Calculated properties

Calculations on Nb3WSeTe7 (space group R3m) with r²SCAN+rVV10 yield a cell length a of 3.620 Å, a c-axis lattice parameter of 82.87 Å, a theoretical density of 7.601 g/cm3 and a ⟨d$_{NN}$⟩ of 2.753 Å.
With MACE-MPA-0 (machine-learned potential), we obtain for Mo2Mn (space group I4/mmm) (remark: not the ground state) a formation energy of 0.1 eV per atom.
With DD-RSH-CAM, we obtain for ZnHgMg$_{2}$S$_{4}$ (space group Cm, no. 8) ((010) plane strained biaxially by +3%) a calculated E$_{g}$ of 2.6 eV.
With HSE06+D3(BJ), we obtain for C3H9IGe (space group P21/m) (on the lattice of C3H9ISn) a calculated direct gap E$_{g}$,dir of 5.163 eV.
Calculations on C$_{8}$H$_{6}$S$_{2}$ (space group P2$_{1}$/c, no. 14) (uniaxially strained by -0.75% along [001]) with r²SCAN+D3(BJ) yield an E$_{strain}$ of 0.005 meV per atom and a tension-positive uniaxial stress of -0.015 GPa.
Calculations on Co$_{4}$WNb$_{5}$ (space group P4/mmm, no. 123) (uniaxially strained by +0.75% along [001]) with HISS yield a mean atomic volume of 14 Å³/atom.
With MS2, we obtain for AuGeSb (space group F$\bar{4}$3m, no. 216) a mean atomic volume of 23 Å³/atom.
With DFT-r2SCAN, we obtain for CoMn$_{2}$Si$_{3}$ (space group Cmmm, no. 65) (uniaxially strained by +3% along [100]) a distance from Co to its farthest first-shell neighbor of 2.541 Å and an average transverse strain of -0.705 %.
With DFT-PBEsol, we obtain for In$_{3}$GaN$_{2}$Sb$_{2}$ (space group Pm, no. 6) (uniaxially strained by +2.4% along [001]) (remark: doubtful: the average over energy may be far from the value at the Fermi level itself, and can even change the other way) an average DOS within approximately ±0.2 eV of the Fermi level of 0.319 states/eV per atom.
Calculations on RuHf$_{3}$ (space group Pm$\bar{3}$n, no. 223) (using the Nb$_{3}$Ru cell parameters) with DFT-r2SCAN yield an average DOS within approximately ±0.2 eV of the Fermi level of 0.949 states/eV per atom.
With DFT-PBEsol, we obtain for LaIrCoO6 (space group P312) a mean atomic volume of 13 Å³/atom.
With B1WC, we obtain for AlIn$_{4}$Sb$_{4}$As (space group I$\bar{4}$m2, no. 119) a calculated direct gap E$_{g}$,dir of 0.434 eV.
With DFT-PBEsol, we obtain for La$_{4}$SbP$_{2}$Te (space group P2/m, no. 10) a bulk modulus B of 69 GPa.
Calculations on Pt$_{6}$Zr$_{2}$B (space group Fm$\bar{3}$m, no. 225) with DFT-PBEsol yield an average DOS within approximately ±0.2 eV of the Fermi level of 1.117 states/eV per atom.
Measurements on unstrained InGaZnO4 (amorphous) find an electron mass of 0.34 m_e. Calculations on InGaZnO4 (space group R3m) (+1.5% biaxial strain in the (11-20) plane) with DFT-PBEsol yield an electron effective mass m* of 0.18 m0.
With HSE12s, we obtain for MoPt2 (space group Immm) (at 4 GPa) an average DOS within approximately ±0.2 eV of the Fermi level of 0.489 states/eV per atom and a ⟨v$_{F}$⟩ of 6.476 10⁵ m/s.
With DFT-r2SCAN, we obtain for Y3In3ZrTe8 (space group R-3m) a bulk modulus B of 27 GPa.
In experiments on unstrained MnCsBr3 (P63/mmc), the volume is 32.76 Å³/atom (diffraction). With PET-OMat-S (machine-learned potential), we obtain for MnCsBr$_{3}$ (space group P6$_{3}$/mmc, no. 194) ((0001) plane strained biaxially by -1%) (remark: not the ground state) a mean atomic volume of 34 Å³/atom.
With DFT-PBEsol, we obtain for Mn6Te5S (space group R3) a net magnetization of 0.0 μB per atom.
With PET-OMAD-S (machine-learned potential), we obtain for Al$_{2}$In$_{4}$P$_{5}$As (space group P3m1, no. 156) ((0001) plane strained biaxially by -0.8%) an E$_{strain}$ of 1.397 meV per atom and a mean in-plane stress σ$_{∥}$ (positive = tensile) of -1.154 GPa.
Measurements on C4H5N3O2 (P1) find a = 3.898, b = 5.723, c = 6.267 Å (single crystal, 104.8 K, single-crystal X-ray diffraction, on the paper's own axes). Calculations on C4H5N3O2 (space group P1) with r²SCAN+D3(BJ) yield a unit cell dimension b of 5.653 Å, a c-axis lattice parameter of 6.062 Å, a theoretical density of 1.624 g/cm3, a ⟨d$_{NN}$⟩ of 1.171 Å, a shortest bond length from H to its first coordination sphere of 1.079 Å and a distance from H to its farthest first-shell neighbor of 1.088 Å.
With DFT-PBEsol, we obtain for PtCo$_{4}$Mo (space group F$\bar{4}$3m, no. 216) a bulk modulus B of 261 GPa.
Calculations on RhLa$_{3}$Se$_{2}$ (space group I4/mmm, no. 139) with DFT-PBEsol yield a bulk modulus B of 72 GPa.
With DFT-PBEsol, we obtain for AlIrLa (space group P$\bar{6}$2m, no. 189) a theoretical density of 9.757 g/cm3, a ⟨d$_{NN}$⟩ of 2.789 Å, a cell length a of 7.026 Å, a c-axis lattice parameter of 4.277 Å and a ⟨d$_{NN}$⟩ (La site, 15-fold coordination) of 3.293 Å.